Computed values

K₂SeBr₆ [Fm3̄m] by PBEsol → arithmetic mean of the Voigt and Reuss shear moduli 7.33 GPa, aggregate Young's modulus Y (VRH) 18.92 GPa, C11 21.87 GPa, C12 11.69 GPa, C44 9.35 GPa; vs observed: C11 = 23.2 GPa (Brillouin scattering / ultrasonics), C12 = 13.5 GPa (Brillouin scattering / ultrasonics), C44 = 9.3 GPa (Brillouin scattering / ultrasonics)
Ga3Al2N2Sb3 [Imm2] by PET-MAD-S 1.6 (machine-learned potential) → arithmetic mean of the Voigt and Reuss shear moduli 36.27 GPa, aggregate Young's modulus Y (VRH) 93.75 GPa, ν_VRH 0.292, isotropic aggregate VP 4.794 km s⁻¹, S-wave velocity of the polycrystalline material 2.596 km s⁻¹, Debye temperature from elastic constants 316.4 K
Ru₈GeSi₇ [Cm] by MACE-MPA-0 (machine-learned potential) → arithmetic mean of the Voigt and Reuss shear moduli 112.0 GPa, aggregate Young's modulus Y (VRH) 282.8 GPa, ν_VRH 0.262, isotropic aggregate VP 6.589 km s⁻¹, S-wave velocity of the polycrystalline material 3.742 km s⁻¹, Debye temperature from elastic constants 514.1 K
Cd₂MgF₆ [P3̄m1] by LDA → arithmetic mean of the Voigt and Reuss shear moduli 34.01 GPa, aggregate Young's modulus Y (VRH) 93.57 GPa, C11 159.8 GPa, C12 103.7 GPa, C13 108.8 GPa
ScBi₂FeO₆ [R3] by PET-OMat-S (machine-learned potential) → arithmetic mean of the Voigt and Reuss shear moduli 48.33 GPa, aggregate Young's modulus Y (VRH) 125.4 GPa, C11 206.1 GPa, C12 105.2 GPa, C13 50.42 GPa, C33 141.4 GPa
Ti₄AgCu₃ [Amm2] by EAM (force field) (remark: doubtful: it relaxed to a cell whose proportions differ from the given one's by over 8%) → arithmetic mean of the Voigt and Reuss shear moduli 27.95 GPa, aggregate Young's modulus Y (VRH) 76.47 GPa
hexagonal WSi₂ by PBE → arithmetic mean of the Voigt and Reuss shear moduli 148.2 GPa, aggregate Young's modulus Y (VRH) 363.2 GPa, C11 423.5 GPa, C12 78.88 GPa, C13 142.3 GPa, C33 412.6 GPa; vs observed: WSi2 (I4/mmm): shear modulus = 204 GPa, Young's modulus = 468 GPa
ScInGa₂O₆ [R3] by PBEsol → arithmetic mean of the Voigt and Reuss shear moduli 79.45 GPa, aggregate Young's modulus Y (VRH) 209.7 GPa, C11 329.8 GPa, C12 163.0 GPa, C13 126.3 GPa
SiGe [P6₃mc], in the SiSn lattice by LDA (remark: doubtful) → arithmetic mean of the Voigt and Reuss shear moduli 40.21 GPa, aggregate Young's modulus Y (VRH) 76.75 GPa, C11 81.58 GPa, C12 -3.68 GPa, C13 -8.23 GPa, C33 88.17 GPa
Cd₄SnSiO₈ [P2/m] by MACE-MPA-0 (machine-learned potential) → arithmetic mean of the Voigt and Reuss shear moduli 45.42 GPa, aggregate Young's modulus Y (VRH) 122.9 GPa, ν_VRH 0.353, isotropic aggregate VP 5.348 km s⁻¹, S-wave velocity of the polycrystalline material 2.550 km s⁻¹, Debye temperature from elastic constants 369.9 K
Ni₃AuInBi [P3m1] by PET-OMat-S (machine-learned potential) → arithmetic mean of the Voigt and Reuss shear moduli 23.65 GPa, aggregate Young's modulus Y (VRH) 66.42 GPa, C11 156.9 GPa, C12 107.6 GPa, C13 86.05 GPa, C33 168.6 GPa
Sc₃GaP₄ [Cm] by PBEsol → arithmetic mean of the Voigt and Reuss shear moduli 7.78 GPa, aggregate Young's modulus Y (VRH) 22.50 GPa, ν_VRH 0.446, isotropic aggregate VP 5.283 km s⁻¹, S-wave velocity of the polycrystalline material 1.657 km s⁻¹
Ta₃SiC₄ [P4̄3m] by PET-OMAD-S (machine-learned potential) → arithmetic mean of the Voigt and Reuss shear moduli 69.99 GPa, aggregate Young's modulus Y (VRH) 189.8 GPa, C11 291.2 GPa, C12 184.0 GPa, C44 83.67 GPa
YIn₂N₃ [Immm], in the YSc₂N₃ lattice by PBEsol → arithmetic mean of the Voigt and Reuss shear moduli 119.5 GPa, aggregate Young's modulus Y (VRH) 306.8 GPa, ν_VRH 0.283, isotropic aggregate VP 6.969 km s⁻¹, S-wave velocity of the polycrystalline material 3.831 km s⁻¹
Ta₅NbN₆ [P6̄] by SevenNet-0 (machine-learned potential) → arithmetic mean of the Voigt and Reuss shear moduli 81.47 GPa, aggregate Young's modulus Y (VRH) 224.1 GPa, C11 353.2 GPa, C12 254.2 GPa, C13 241.9 GPa, C33 558.6 GPa
Na4BaS2Cl2 [P4/mmm] by PET-MAD-S 1.6 (machine-learned potential) → arithmetic mean of the Voigt and Reuss shear moduli 8.99 GPa, aggregate Young's modulus Y (VRH) 23.86 GPa, C11 38.19 GPa, C12 16.56 GPa, C13 15.17 GPa, C33 36.51 GPa
B2 AlRu [Pm3̄m] by PET-OMat-S (machine-learned potential) → arithmetic mean of the Voigt and Reuss shear moduli 95.93 GPa, aggregate Young's modulus Y (VRH) 247.2 GPa, C11 282.4 GPa, C12 151.3 GPa, C44 123.8 GPa, ν_VRH 0.289; vs observed: shear modulus = 106 GPa (polycrystal, experimental column of Table 8), Young's modulus = 267 GPa, Poisson's ratio = 0.28 (polycrystal, experimental column of Table 8)
TaVSe₅ [Pm] by MACE-MPA-0 (machine-learned potential) → arithmetic mean of the Voigt and Reuss shear moduli 4.90 GPa, aggregate Young's modulus Y (VRH) 12.16 GPa, ν_VRH 0.242, isotropic aggregate VP 1.738 km s⁻¹, S-wave velocity of the polycrystalline material 1.014 km s⁻¹, Debye temperature from elastic constants 106.3 K
InBPAs [P3m1] by PET-MAD-S 1.6 (machine-learned potential) → arithmetic mean of the Voigt and Reuss shear moduli 47.97 GPa, aggregate Young's modulus Y (VRH) 120.6 GPa, C11 136.4 GPa, C12 46.95 GPa, C13 41.34 GPa, C33 231.0 GPa
FeGa₂ [P4/mmm] by MACE-MPA-0 (machine-learned potential) → arithmetic mean of the Voigt and Reuss shear moduli 42.54 GPa, aggregate Young's modulus Y (VRH) 110.5 GPa, C11 153.2 GPa, C12 51.71 GPa, C13 67.20 GPa, C33 144.3 GPa
cubic perovskite PbHfO₃, P = 5 GPa by PBEsol → arithmetic mean of the Voigt and Reuss shear moduli 95.78 GPa, aggregate Young's modulus Y (VRH) 247.4 GPa, C12 101.8 GPa, C44 72.44 GPa, ν_VRH 0.292
Tl₂TaNbO₆ [P4/mmm] by PBEsol → arithmetic mean of the Voigt and Reuss shear moduli 104.8 GPa, aggregate Young's modulus Y (VRH) 267.4 GPa, C11 383.2 GPa, C12 105.8 GPa, C13 105.8 GPa, C33 382.6 GPa
NaCuSn [P63/mmc] by SevenNet-0 (machine-learned potential) (remark: doubtful: it relaxed to a cell whose proportions differ from the given one's by over 8%) → arithmetic mean of the Voigt and Reuss shear moduli 18.08 GPa, aggregate Young's modulus Y (VRH) 49.35 GPa, C11 92.62 GPa, C12 54.29 GPa, C13 43.82 GPa, C33 81.36 GPa
rock-salt SnP [Fm3̄m] by PET-OMat-S (machine-learned potential) → arithmetic mean of the Voigt and Reuss shear moduli 40.96 GPa, aggregate Young's modulus Y (VRH) 101.8 GPa, C11 148.7 GPa, C12 24.36 GPa, C44 30.80 GPa
Fe5Pd4Pt [P4/mmm] by EAM (force field) → arithmetic mean of the Voigt and Reuss shear moduli 56.01 GPa, aggregate Young's modulus Y (VRH) 152.3 GPa, C11 278.2 GPa, C12 110.8 GPa, C13 162.6 GPa, C33 202.5 GPa
trigonal Te [P3121] by PBE → arithmetic mean of the Voigt and Reuss shear moduli 14.89 GPa, aggregate Young's modulus Y (VRH) 36.05 GPa, C11 28.83 GPa, C12 6.67 GPa, C13 19.93 GPa; vs observed: shear modulus = 16 GPa (trigonal), Young's modulus = 41 GPa, C11 = 32.8 GPa (trigonal, adiabatic), C12 = 8.6 GPa (trigonal, single crystal, constant electric field), C13 = 25.7 GPa (single crystal)
AgInTe₂ [P4̄m2] by PET-MAD-S 1.6 (machine-learned potential) → arithmetic mean of the Voigt and Reuss shear moduli 12.32 GPa, aggregate Young's modulus Y (VRH) 33.62 GPa, total-energy difference E − E_I4̄2d 5.47 meV/atom, ν_VRH 0.364, isotropic aggregate VP 3.143 km s⁻¹, S-wave velocity of the polycrystalline material 1.453 km s⁻¹; vs observed: AgInTe2 (diamond-like, I-42d): longitudinal speed of sound = 3.159 km/s (ceramic, ultrasonic resonance interference), transverse speed of sound = 1.516 km/s (ceramic, ultrasonic resonance interference)
NiZnTe₂ [R3m] by SevenNet-0 (machine-learned potential) → arithmetic mean of the Voigt and Reuss shear moduli 8.60 GPa, aggregate Young's modulus Y (VRH) 24.14 GPa, C11 58.28 GPa, C12 37.85 GPa, C13 30.26 GPa, C33 65.31 GPa
BaFCl [P4/nmm] by LDA → arithmetic mean of the Voigt and Reuss shear moduli 22.31 GPa, aggregate Young's modulus Y (VRH) 59.06 GPa, C11 87.89 GPa, C12 32.98 GPa, C13 45.89 GPa; vs observed: C11 = 71.9 GPa (sound velocities), C12 = 28.2 GPa (sound velocities), C13 = 31.9 GPa (sound velocities)
Al₂AsBi [P3m1] by PBEsol (remark: doubtful) → arithmetic mean of the Voigt and Reuss shear moduli 24.92 GPa, aggregate Young's modulus Y (VRH) 64.84 GPa, C11 88.39 GPa, C12 45.03 GPa, C13 27.48 GPa, C33 112.7 GPa
MnSe [I4̄m2] by PBE → arithmetic mean of the Voigt and Reuss shear moduli 13.12 GPa, aggregate Young's modulus Y (VRH) 36.10 GPa, highest spin moment of any atom 4.017 μB, ν_VRH 0.376, isotropic aggregate VP 3.814 km s⁻¹, S-wave velocity of the polycrystalline material 1.699 km s⁻¹
cubic RbPbI₃ by PET-OMAD-S (machine-learned potential) → arithmetic mean of the Voigt and Reuss shear moduli 6.50 GPa, aggregate Young's modulus Y (VRH) 17.25 GPa, C11 42.79 GPa, C12 3.54 GPa, C44 2.41 GPa, ν_VRH 0.327